DFT results

compound  symmetry  case  method  remark  result  lab value
Ti5VAlC3  R3m  -1% uniaxial strain along [0001]  DFT (PBEsol)  -  unit cell dimension a 3.010 Å; unit cell dimension c 47.94 Å; density ρ 4.681 g/cm3; ⟨dNN⟩ 2.227 Å; shortest Ti–neighbor distance in the first coordination shell 2.046 Å; longest Ti–X distance (X = first-shell neighbor) 2.165 Å  -
V5Cr3  #123  uniaxial strain ∥ [110]: +2%  r2SCAN meta-GGA  -  unit cell dimension a 2.913 Å; unit cell dimension c 11.73 Å; density ρ 6.855 g/cm3; ⟨dNN⟩ 2.460 Å; shortest V–neighbor distance in the first coordination shell 2.447 Å; longest V–X distance (X = first-shell neighbor) 3.019 Å  -
Hf2PtS6  #148  pressurized to 2 GPa  r2SCAN+D3(BJ)  -  unit cell dimension a 6.068 Å; unit cell dimension c 17.08 Å; density ρ 6.807 g/cm3; ⟨dNN⟩ 2.442 Å; average Pt-site bond length (6 nearest neighbors) 2.420 Å  -
LaTlInBiSe4  #10  -  r2SCAN meta-GGA  -  unit cell dimension a 7.514 Å; cell parameter along the b axis 4.331 Å; unit cell dimension c 8.039 Å; density ρ 6.565 g/cm3; ⟨dNN⟩ 3.064 Å; angle between the a and c axes of the conventional cell 108.1 degrees  -
Sc2GeO4  #227  pressurized to 4 GPa  HSE06 hybrid DFT  -  unit cell dimension a 8.955 Å; density ρ 4.191 g/cm3; ⟨dNN⟩ 2.122 Å; shortest Sc–neighbor distance in the first coordination shell 2.115 Å; longest Sc–X distance (X = first-shell neighbor) 2.115 Å; (V − V0)/V0 -2.609 %  -
URuGa5  #123  uniaxial strain ∥ [001]: +1.6%  DFT (PBEsol)  -  unit cell dimension a 4.264 Å; unit cell dimension c 6.779 Å; density ρ 9.267 g/cm3; ⟨dNN⟩ 2.645 Å; shortest U–neighbor distance in the first coordination shell 2.951 Å; longest U–X distance (X = first-shell neighbor) 3.390 Å  unstrained URuGa5 (HoGa5Co type, P4/mmm): c = 6.8 Å
PtTl2F6  #164  uniaxial strain ∥ [1-100]: -1.5%  r2SCAN meta-GGA  -  unit cell dimension a 5.899 Å; unit cell dimension c 4.761 Å; density ρ 8.222 g/cm3; ⟨dNN⟩ 2.162 Å; shortest Tl–neighbor distance in the first coordination shell 2.869 Å; longest Tl–X distance (X = first-shell neighbor) 3.045 Å  -
BaGaP2O8  C2/m  -  r2SCAN meta-GGA  -  unit cell dimension a 8.104 Å; cell parameter along the b axis 5.171 Å; unit cell dimension c 7.771 Å; density ρ 4.060 g/cm3; ⟨dNN⟩ 1.666 Å; angle between the a and c axes of the conventional cell 94.34 degrees  -
BaMg2Si2O7  #15  -  r2SCAN meta-GGA  -  unit cell dimension a 7.244 Å; cell parameter along the b axis 12.69 Å; unit cell dimension c 13.75 Å; density ρ 3.721 g/cm3; ⟨dNN⟩ 1.771 Å; angle between the a and c axes of the conventional cell 90.24 degrees  a = 7.246, b = 12.714, c = 13.748 Å (on the paper's own axes)
TiSn3S6Se2  #5  (100) in-plane biaxial strain of +1.6%  r2SCAN meta-GGA  -  unit cell dimension a 12.56 Å; cell parameter along the b axis 7.512 Å; unit cell dimension c 7.509 Å; density ρ 4.321 g/cm3; ⟨dNN⟩ 2.521 Å; shortest S–neighbor distance in the first coordination shell 2.400 Å  -
pseudobrookite-type magnesium dititanate  -  (010) in-plane biaxial strain of +0.8%  r2SCAN meta-GGA  -  unit cell dimension a 3.768 Å; cell parameter along the b axis 9.663 Å; unit cell dimension c 10.08 Å; density ρ 3.619 g/cm3; ⟨dNN⟩ 1.894 Å; shortest O–neighbor distance in the first coordination shell 1.808 Å  MgTi2O5 (Cmcm): a = 3.745, b = 9.749, c = 9.991 Å (powder XRD, on the paper's own axes); unstrained MgTi2O5 (Cmcm): density 3.58 g/cm³
Fe9Ge  #12  uniaxial strain ∥ [001]: +0.8%  DFT (PBEsol)  -  unit cell dimension a 11.94 Å; cell parameter along the b axis 3.972 Å; unit cell dimension c 4.918 Å; density ρ 8.513 g/cm3; ⟨dNN⟩ 2.416 Å; shortest Fe–neighbor distance in the first coordination shell 2.405 Å  unstrained Fe0.9Ge0.1 (α solid solution, Im-3m): density 7.97 g/cm³ (heat treated at 1000 C)
Ti3NbMn4  #47  -  r2SCAN meta-GGA  -  unit cell dimension a 2.987 Å; cell parameter along the b axis 4.227 Å; unit cell dimension c 8.436 Å; density ρ 7.112 g/cm3; ⟨dNN⟩ 2.570 Å; shortest Mn–neighbor distance in the first coordination shell 2.548 Å  -
SnSi8C  #160  pressurized to 3 GPa  r2SCAN meta-GGA  -  unit cell dimension a 3.745 Å; unit cell dimension c 46.52 Å; density ρ 3.134 g/cm3; ⟨dNN⟩ 2.227 Å; shortest Si–neighbor distance in the first coordination shell 1.876 Å; longest Si–X distance (X = first-shell neighbor) 2.544 Å  -
Ta3VCo2  Fmm2  +0.5% uniaxial strain along [001]  r2SCAN meta-GGA  -  unit cell dimension a 4.900 Å; cell parameter along the b axis 8.441 Å; unit cell dimension c 8.499 Å; density ρ 13.45 g/cm3; ⟨dNN⟩ 2.520 Å; shortest Co–neighbor distance in the first coordination shell 2.450 Å  -
C6H6N4O2  #2  (001) in-plane biaxial strain of -3%  HSE06+D3  -  unit cell dimension a 4.869 Å; cell parameter along the b axis 6.829 Å; unit cell dimension c 10.34 Å; density ρ 1.707 g/cm3; ⟨dNN⟩ 1.150 Å; shortest N–neighbor distance in the first coordination shell 1.011 Å  C6H6N4O2 (P-1): a = 5.025, b = 7.098, c = 10.12 Å (single crystal, 153 K, single-crystal diffraction, on the paper's own axes)
TaNi2Al2Ge  #139  -  r2SCAN meta-GGA  -  unit cell dimension a 3.999 Å; unit cell dimension c 19.98 Å; density ρ 8.835 g/cm3; ⟨dNN⟩ 2.530 Å  -
C2H3AgClN  #11  pressurized to 0.5 GPa  r2SCAN+D3(BJ)  -  unit cell dimension a 3.715 Å; cell parameter along the b axis 6.123 Å; unit cell dimension c 9.054 Å; density ρ 2.993 g/cm3; ⟨dNN⟩ 1.386 Å; mean distance between the Ag site and its first-shell neighbors 2.029 Å  -
TiMn2Fe5  #139  (001) in-plane biaxial strain of +1.5%  r2SCAN meta-GGA  doubtful  unit cell dimension a 3.632 Å; unit cell dimension c 16.12 Å; density ρ 6.824 g/cm3; ⟨dNN⟩ 2.569 Å; shortest Mn–neighbor distance in the first coordination shell 2.569 Å; longest Mn–X distance (X = first-shell neighbor) 2.711 Å  -
Hf2Zr6ON  #139  -  r2SCAN meta-GGA  -  unit cell dimension a 6.417 Å; unit cell dimension c 9.101 Å; density ρ 8.279 g/cm3; ⟨dNN⟩ 2.450 Å  -
HgZn4SeTe4  #8  -  HSE06 hybrid DFT  -  unit cell dimension a 22.57 Å; cell parameter along the b axis 4.335 Å; unit cell dimension c 6.117 Å; density ρ 6.057 g/cm3; ⟨dNN⟩ 2.606 Å; angle between the a and c axes of the conventional cell 105.6 degrees  -
C4H7BrClNS2  #9  pressurized to 2 GPa  HSE06+D3  -  unit cell dimension a 14.35 Å; cell parameter along the b axis 5.508 Å; unit cell dimension c 11.60 Å; density ρ 2.191 g/cm3; ⟨dNN⟩ 1.353 Å; shortest H–neighbor distance in the first coordination shell 1.083 Å  -
NaGaCl3Br  #8  uniaxial strain ∥ [010]: -3.6%  r2SCAN meta-GGA  -  unit cell dimension a 9.768 Å; cell parameter along the b axis 9.744 Å; unit cell dimension c 7.327 Å; density ρ 2.657 g/cm3; ⟨dNN⟩ 2.324 Å; shortest Br–neighbor distance in the first coordination shell 2.329 Å  -
MnBeSe2  #115  all spins aligned parallel  DFT (PBEsol)  -  unit cell dimension a 3.796 Å; unit cell dimension c 5.678 Å; density ρ 4.503 g/cm3; ⟨dNN⟩ 2.317 Å  -
CuS2C2O6F6  #2  uniaxial strain ∥ [010]: -1%  r2SCAN+D3(BJ)  -  unit cell dimension a 4.726 Å; cell parameter along the b axis 4.822 Å; unit cell dimension c 10.54 Å; density ρ 2.903 g/cm3; ⟨dNN⟩ 1.427 Å; shortest S–neighbor distance in the first coordination shell 1.433 Å  CuS2C2O6F6 (P-1): a = 4.99 Å (synchrotron X-ray powder diffraction, on the paper's own axes)
AlB5N4P2  #187  -  r2SCAN+rVV10  -  unit cell dimension a 2.863 Å; unit cell dimension c 20.26 Å; density ρ 2.297 g/cm3; ⟨dNN⟩ 1.674 Å  -
C6H6N2O4S  #9  -  HSE06+D3  -  unit cell dimension a 7.349 Å; cell parameter along the b axis 14.45 Å; unit cell dimension c 7.269 Å; density ρ 1.744 g/cm3; ⟨dNN⟩ 1.179 Å; angle between the a and c axes of the conventional cell 93.61 degrees  -
β-chromium(III) phosphate  -  AFM, alternating (001) planes  DFT (PBEsol)  -  unit cell dimension a 5.186 Å; cell parameter along the b axis 7.811 Å; unit cell dimension c 6.030 Å; density ρ 3.997 g/cm3; ⟨dNN⟩ 1.607 Å  CrPO4 (Cmcm): a = 5.165, b = 7.75, c = 6.131 Å (on the paper's own axes)
NpPd2Si2  #139  (110) in-plane biaxial strain of +1.2%  DFT (PBEsol)  not the ground state  unit cell dimension a 4.006 Å; unit cell dimension c 10.37 Å; density ρ 10.10 g/cm3; ⟨dNN⟩ 2.519 Å; shortest Si–neighbor distance in the first coordination shell 2.323 Å; longest Si–X distance (X = first-shell neighbor) 2.462 Å  -
SnSi3C2Ge2  #8  pressurized to 3 GPa  r2SCAN meta-GGA  -  unit cell dimension a 11.20 Å; cell parameter along the b axis 3.146 Å; unit cell dimension c 7.162 Å; density ρ 4.949 g/cm3; ⟨dNN⟩ 2.061 Å; shortest Ge–neighbor distance in the first coordination shell 2.331 Å  -
LaIrPd  #74  (001) in-plane biaxial strain of +3%  r2SCAN meta-GGA  -  unit cell dimension a 5.601 Å; cell parameter along the b axis 5.637 Å; unit cell dimension c 7.482 Å; density ρ 12.30 g/cm3; ⟨dNN⟩ 2.852 Å; shortest La–neighbor distance in the first coordination shell 3.098 Å  -
CoNi2  #12  uniaxial strain ∥ [010]: -2%  DFT (PBEsol)  -  unit cell dimension a 7.778 Å; cell parameter along the b axis 3.390 Å; unit cell dimension c 4.931 Å; density ρ 9.469 g/cm3; ⟨dNN⟩ 2.416 Å; shortest Ni–neighbor distance in the first coordination shell 2.413 Å  -